orthorhombic KTiTaO₅ [Pnma] / PBEsol / bulk modulus 75 GPa
Li2Mg3Si2 [P2/m] / HSE06 / calculated band gap 0.44 eV
Gd2Al3 [Fdd2], (100) surface / r2SCAN / work function 3.40 eV
triclinic Cu₂ZnSnTe₃Se [P1] / r2SCAN / formation energy -0.32 eV/atom
(211)-oriented A15 Ta₃Sb surface / r2SCAN+rVV10 / work function 3.91 eV
orthorhombic Sc₂Co₃Ge₅ [Cmc2₁] / r2SCAN / logarithmic mean energy of the phonons that couple in r2SCAN 15.9 meV / London penetration depth without defects in r2SCAN 76 nm / coherence length without defects in r2SCAN 641 nm / product of λ and the phonons' mean square energy in r2SCAN 164 meV²
(111)-oriented cubic Li₃Pd surface [Fm3̄m] / r2SCAN / surface energy 0.70 J/m2
hexagonal Y₄SnN₃ [P6₃/mmc] / a learned potential, on slabs that it relaxed and DFT didn't / mean surface energy of the equilibrium shape, from slabs that a learned potential relaxed and DFT didn't 1.689 J/m² / share of the equilibrium shape on its main form of face, from slabs that a learned potential relaxed and DFT didn't 52 % / flatness of the equilibrium shape, from slabs that a learned potential relaxed and DFT didn't 1 / elongation of the equilibrium shape, from slabs that a learned potential relaxed and DFT didn't 1.15 / sphericity of the equilibrium shape, from slabs that a learned potential relaxed and DFT didn't 0.96
ZnZr6N4 [Cmcm], interstitial Be / r2SCAN / change of the cell's net moment with one Be atom added 0.00 μB
monoclinic Tm₂Mo₂C₃ [C2/m] / r2SCAN / shear modulus 114 GPa / Young's modulus 281 GPa
orthorhombic Zn₂GeO₄ [Pnma] / HSE06 with spin-orbit coupling where it matters, at 300 K / density-of-states mass of the electrons in HSE06 0.33 mₑ
(101̄2)-oriented Ti₂PbC MAX phase surface / r2SCAN+rVV10 / surface energy 1.82 J/m2
hexagonal K₆CdTe₄ [P6₃mc] / r2SCAN / shear modulus 7 GPa / Young's modulus 19 GPa
tetragonal NiIr₃ [I4/mmm] / r2SCAN+rVV10 / bulk modulus 341 GPa
orthorhombic V₅AlC₂ [Immm] / HSE06 / calculated band gap 0.00 eV
monoclinic CoMoC₂O₄N₂H₈ [P2₁/c] / r2SCAN / volume 9.7 Å³/atom; vs measured: volume = 9.64 Å³/atom (293 K, diffraction)
(001)-oriented tetragonal HfZrSb surface [I4/mmm], slab: large / r2SCAN / adsorption energy of F by r2SCAN -2.107 eV
delta-WO₃ / HSE06 / calculated band gap 3.18 eV; vs measured: band gap = 2.6 eV (δ (triclinic), before transition to ε phase near -40 C)
orthorhombic Hg₂CdTe₂S [Cmc2₁] / r2SCAN+rVV10 (remark: no self-trapped carrier was found) / hole self-trapping energy 0.00 eV
alpha-WSi₂, point defect Oᵢ / r2SCAN / binding energy of one added O atom -1.38 eV / volume that one added O atom takes up 10.5 Å³ / change of the cell's net moment with one O atom added 0.00 μB
monoclinic Ba₂Y₂O₅ [C2/m], point defect Liᵢ / a hydrogen-like model (on r2SCAN's band mass) (remark: a hydrogen-like estimate) / defect's donor level, below the conduction-band bottom 0.04 eV / defect's deepest level, from the nearer band edge 0.04 eV
HgZn15Si8O32 [P1] / r2SCANh / net magnetic moment 0.00 μB/atom
(112)-oriented orthorhombic Ba₂SiO₄ surface [Pnma] / r2SCAN / surface energy 0.68 J/m2
tetragonal Mg₅Rh₃ [P4/mmm] / r2SCAN+rVV10 / density 5.53 g/cm³ / energy above competing phases 1 meV/atom / cohesive energy 3.73 eV/atom / states at Fermi level 0.36 per eV per atom